Crystal, Space group, System, Functional, Remark, "Calculated direct gap E_g,dir [eV]", expt.
InBN2, P-4m2, -, GGA-PBEsol, -, 0.772, -
tetragonal PbTiO3, P4mm, -1.6% biaxial strain in the (001) plane, GW (G₀W₀@PBE), -, 4.529, -
TeZn, -, -, GGA-PBEsol, -, 1.267, band gap 2.3 eV (bulk)
perovskite KMgF3, Pm-3m, +0.8% biaxial strain in the (001) plane, HSE06 hybrid DFT, -, 9.737, -
calcite BLuO3, -, -, HSE06@PBE, -, 7.409, -
InN, -, "+3% biaxial strain in the (0001) plane, other dimensions held", r2SCANh, -, 0.446, "unstrained InN (wurtzite, P63mc): band gap 0.7 eV (298 K, approximate)"
wurtzite BeO, P6_3mc, -, HSE06@PBE, -, 9.511, band gap 10.6 eV (wurtzite)
antifluorite Rb2S, -, -1.6% biaxial strain in the (001) plane, PBE0@PBE, -, 4.263, -
half-Heusler LiNZn, -, "+3% biaxial strain in the (111) plane, other dimensions held", PBE0@PBE, doubtful: a single step from semilocal orbitals may not be sound here, 2.080, unstrained LiNZn (F-43m): band gap 1.91 eV (at an unstated temperature)
zinc-blende SZn, F-43m, -1% biaxial strain in the (001) plane, GW (G₀W₀@PBE), -, 3.394, "unstrained SZn (sphalerite, F-43m): band gap 3.6 eV"
cristobalite-like BO4P, -, -, PBE+D3(BJ), -, 7.587, -
cubic BaF2, -, -, SCAN, -, 7.462, smallest direct gap 11.0 eV (far-UV reflectance)
ordered GeS0.5Te0.5, R-3m, -, GGA-PBE, -, 0.204, -
AlBN2, R3m, -1% uniaxial strain along [0001], GGA-PBEsol, -, 3.856, -
β-N3Na, -, -, mBJ, -, 5.715, -
C, Fd-3m, -0.8% biaxial strain in the (001) plane, revPBE, -, 5.585, "unstrained C (diamond, Fd-3m): smallest direct gap 7.3 eV"
AlN, -, "+1% biaxial strain in the (10-10) plane, other dimensions held", PBE+D4, -, 4.103, "unstrained AlN (2H, P63mc): band gap 6.05 eV (direct)"
AlAs, -, -, PBE+D4, -, 2.030, "smallest direct gap 3.14 eV (zincblende, 300 K, transmission)"
GaN, -, -2.25% biaxial strain in the (0001) plane, HSE06@PBE, -, 3.325, "unstrained GaN (2H, P63mc): band gap 3.4 eV"
M'-O4TaY, -, -, mBJ, -, 5.575, O4TaY (C2/c): band gap 5.0 eV (transmittance)
CdTe, -, at 2 GPa, r2SCAN+rVV10, -, 1.297, CdTe (F-43m) at ambient pressure: band gap 1.44 eV (298 K)
BN, Fmm2, -1.5% biaxial strain in the (010) plane, mBJ, -, 6.466, "BN (hexagonal (h-BN), P63/mmc): smallest direct gap 6.4 eV (film, 300 K, photocurrent spectroscopy)"
ZnO, F-43m, "+3% biaxial strain in the (111) plane, other dimensions held", HSE06@PBE, -, 2.266, "unstrained ZnO (zinc blende, F-43m): band gap 3.27 eV"
rock-salt SrTe, -, "-3% uniaxial strain along [001], other dimensions held", HSE06@PBE, -, 3.124, unstrained SrTe (Fm-3m): smallest direct gap 3.6 eV (optical spectroscopy)
PbS, P6_3/mmc, -, HSE06@PBE, -, 1.892, "PbS (rocksalt, Fm-3m): smallest direct gap 0.41 eV (300 K, direct)"
γ-BrCu, -, at 1.5 GPa, B3LYP, -, 1.925, BrCu (F-43m) at ambient pressure: band gap 2.94 eV (298 K)
BeZnS2, P3m1, -, HSE06@PBE, -, 4.485, -
Mg2Sb2Sr, P-3m1, on the lattice of SrMg2Bi2, PBE0@PBE, -, 2.591, -
InNaSe2, R-3m, -, WC, -, 1.198, -
NaCaF3, Pm-3m, -, HSE06 hybrid DFT, -, 7.245, -
delafossite AlCuO2, R-3m, -, AM05, -, 2.516, -
Al4AsBi3, P-4m2, -, rSCAN, -, 0.374, -